Simulation summary

PBEsol run on trigonal B3PAsSb [P3m1, #156] finished: E_f = 0.08 eV atom⁻¹
PBEsol run on monoclinic Nb2MoN3 [Cm, #8] finished: bulk elastic modulus = 352 GPa
HSE06 run on TaPt2 [Immm], +3.6% shear strain between [100] and [010] finished: DOS near EF (about ±0.2 eV) = 0.419 states/eV per atom, ⟨vF⟩ = 7.407 10⁵ m/s, strain energy = 10.53 meV atom⁻¹, shearing stress = 5.908 GPa
r²SCAN run on tetragonal SiGeC2 [P-4m2, #115] finished: Hill shear modulus = 180.4 GPa, E_Hill = 420.2 GPa, highest Γ-point phonon frequency of the simulation cell = 807.0 cm-1, formation energy referenced to the F-43m phases of SiC and GeC = 7.457 meV atom⁻¹, Poisson's ratio (Voigt–Reuss–Hill average) = 0.164, polycrystalline longitudinal sound velocity = 9.814 km/s
r²SCAN run on tetragonal In6PAs5 [P-4m2, #115] (remark: without LO-TO splitting) finished: highest phonon wavenumber at q = 0 (without LO–TO splitting) = 307 cm-1
TM run on Pd6Au2CdAg3 [I4mm] finished: mean atomic volume = 15.9 Å³/atom
HSE06 run on monoclinic Li2ThSr2Te5 [C2/m, #12] finished: electron effective mass m* = 0.43 m_0
CHGNet 0.3.0 (machine-learned potential) run on hcp Ni [P6_3/mmc, #194], [1-100], [11-20] shear strain component = +4.5% finished: strain energy = 5.085 meV atom⁻¹, shearing stress = 3.156 GPa
SevenNet-0 (machine-learned potential) run on monoclinic Bi2InTlO8 [C2/m, #12] finished: Hill shear modulus = 10.49 GPa, E_Hill = 28.46 GPa, highest Γ-point phonon frequency of the simulation cell = 583.3 cm-1, Poisson's ratio (Voigt–Reuss–Hill average) = 0.356, polycrystalline longitudinal sound velocity = 2.564 km/s, polycrystalline transverse sound velocity = 1.211 km/s
r2SCAN+D4 run on rhombohedral BiCaSrSbO6 [R3, #146] finished: static dielectric constant κ = 27.0
SOGGA run on orthorhombic FeB4 [Pnnm, #58] finished: DOS near EF (about ±0.4 eV) = 0.349 states/eV per atom
HSE06 run on ZnHfN2 [P3m1] finished: calculated lowest direct band-gap energy E_dir = 3.810 eV
r²SCAN run on monoclinic Sr2N2Cl [C2/c, #15], keeping the Ba2N2Cl lattice finished: DOS near EF (about ±0.2 eV) = 0.476 states/eV per atom
PBEsol run on orthorhombic MgK2H3F [Immm, #71], +2% (001) biaxial strain, out-of-plane dimension fixed finished: wavenumber of the lowest-lying optical phonon at the Brillouin zone centre (negative if imaginary) = 102.5 cm-1, one-third of the trace of the high-frequency dielectric tensor = 2.838, orientationally averaged refractive index in the long-wavelength limit = 1.685
optB88-vdW run on tetragonal AlInCuLiTe4 [I-4, #82] finished: E_f = -0.48 eV atom⁻¹
HLE17 run on tetragonal Zn4SSe2Te [I-42m, #121] finished: calculated lowest direct band-gap energy E_dir = 2.206 eV
LDA run on tetragonal AlFeMn2 [P4/mmm, #123] finished: mean atomic volume = 11.0 Å³/atom
r2SCAN+D3(BJ) run on trigonal Hf3S2Se3Te [P3m1, #156], -2.4% (0001) biaxial strain, out-of-plane dimension fixed finished: mean nearest-neighbour distance = 2.616 Å, shortest S nearest-neighbour distance = 2.531 Å, longest S–X distance (X = first-shell neighbor) = 2.535 Å
optB88-vdW run on cubic SnZnCo2 [Fm-3m, #225], +0.8% (110) biaxial strain finished: total magnetic moment per atom = 0.10 μ_B/atom
PBEsol run on CuAlS2 [P42/m] finished: E_f = -0.67 eV atom⁻¹
AM05 run on tetragonal GePb2C2Sn [I-4m2, #119] finished: DOS near EF (about ±0.2 eV) = 0.437 states/eV per atom
PET-MAD-S 1.6+D3(BJ) (machine-learned potential) run on BaSrMgP2 [Cm] finished: bulk elastic modulus = 44 GPa
HSE06 run on orthorhombic Al5Hf [Cmmm, #65], ε_[001] = +1%, uniaxial (remark: without LO-TO splitting) finished: highest phonon wavenumber at q = 0 (without LO–TO splitting) = 321 cm-1
AM05 run on TiCo2Si [Fm-3m] finished: total magnetic moment per atom = 0.45 μ_B/atom; vs expt.: net moment 0.49 μB/atom (at 5 K, by SQUID magnetometry, on a polycrystal)
WC run on tetragonal CuPd2Pt [P4/mmm, #123] finished: mean atomic volume = 14.1 Å³/atom
r²SCAN run on hexagonal AlTi4GeN2 [P-6m2, #187] finished: resistivity ρ at 300 K = 22.3 μΩ·cm
SevenNet-l3i5 (machine-learned potential) run on monoclinic Al3Ti2 [C2/m, #12] (remark: doubtful: it relaxed to a cell whose proportions differ from the given one's by over 8%) finished: E_f = -0.42 eV atom⁻¹
HSE06 run on M-type TaLuO4, under uniaxial strain of -1.5% in the [001] direction, other dimensions fixed finished: calculated lowest direct band-gap energy E_dir = 5.882 eV
PET-OMat-S (machine-learned potential) run on orthorhombic BaSi2 [Pnma, #62], ε_[001] = +1%, uniaxial finished: strain energy = 0.383 meV atom⁻¹, uniaxial stress (tension positive) = 0.417 GPa
PET-MAD-S 1.6 (machine-learned potential) run on rhombohedral AuAg3TeSe [R3, #146], -0.8% (0001) biaxial strain finished: strain energy = 0.727 meV atom⁻¹, average in-plane stress (σxx + σyy)/2 (tensile > 0) = -0.589 GPa
LAK run on tetragonal BSi2P [I-42d, #122] (remark: doubtful: it includes the strain energy of another functional's geometry) finished: E_f = -0.18 eV atom⁻¹
PET-OMAD-S (machine-learned potential) run on ScSe [P-6m2] finished: Hill shear modulus = 57.56 GPa, E_Hill = 140.6 GPa, elastic constant C11 = 141.6 GPa, elastic constant C12 = 35.16 GPa, elastic constant C13 = 55.98 GPa, elastic constant C33 = 193.7 GPa